First-principles data

Within rev-vdW-DF2, TeAsBr in C2/m is found to have a volume of 29 Å3/atom. V4Mo3Ru2 in P-3m1 (under an applied pressure of 8 GPa) was studied in r²SCAN, where its volume equals 14 Å3/atom. Nb3MnSi2Sn2 in P-6m2 was studied in r²SCAN, where its volume equals 18 Å3/atom. Li2CdSiS2Se2 in Fmm2 was studied in r²SCAN, where its volume equals 22 Å3/atom. Within r²SCAN, WMo2 in P-1 is found to have a volume of 16 Å3/atom. Ruddlesden-Popper dibarium stannate in I4/mmm was studied in GGA-PBEsol, where its volume equals 16 Å3/atom. When it is measured, the volume is 16.17 Å³/atom (diffraction). Ti7CoCu8 in Pmm2 (+3% strain applied along the [001] axis) was studied in GGA-PBEsol, where its volume equals 14 Å3/atom. Within PET-OMat-S (machine-learned potential), HfZr2Ni4Ge2Si2 in Immm is found to have a volume of 15 Å3/atom. Within GGA-PBEsol, Hf4InC2Sb in P-6m2 is found to have a volume of 17 Å3/atom. Within r²SCAN, YAgO2 in P63/mmc is found to have a volume of 16 Å3/atom. Mn4FePtNi4 in P4mm (-0.8% equibiaxial strain in (001)) was studied in GGA-PBEsol, where its volume equals 12 Å3/atom. Y2TiMoCSi2 in Cm was studied in r²SCAN, where its volume equals 18 Å3/atom. Sc2OsCu in P4/mmm was studied in r²SCAN, where its volume equals 17 Å3/atom. Within r²SCAN, MoMn2Ga in Fm-3m (remark: doubtful) is found to have a volume of 14 Å3/atom. Within GGA-PBEsol, BaPd2Sb2 in I4/mmm (+1.2% strain applied along the [100] axis) is found to have a volume of 24 Å3/atom. Ti3NbCo4 in R-3m was studied in GGA-PBEsol, where its volume equals 13 Å3/atom. Ti3Pb in Pm-3m was studied in BLYP, where its volume equals 20 Å3/atom. Bi2TaNbO8 in P2/c was studied in GGA-PBEsol, where its volume equals 16 Å3/atom. Within r²SCAN+D3(BJ), SnPt2S2Se4 in P3m1 (-0.75% uniaxial strain along [0001]) is found to have a volume of 22 Å3/atom. Within r²SCAN, Ir3RuTe8 in R-3 is found to have a volume of 23 Å3/atom. Within GGA-PBEsol, CuPtCo2O4 in P2/c (under an applied pressure of 6 GPa) is found to have a volume of 10 Å3/atom. Within MACE-MPA-0 (machine-learned potential), Ru4Rh2NiAl7 in C2/m is found to have a volume of 13 Å3/atom. Within GGA-PBEsol, TaV3B4 in Cm (Imm2 atomic arrangement) is found to have a volume of 10 Å3/atom. Within GGA-PBEsol, Cu2NiSnO4 in P2/m (spins parallel) is found to have a volume of 12 Å3/atom.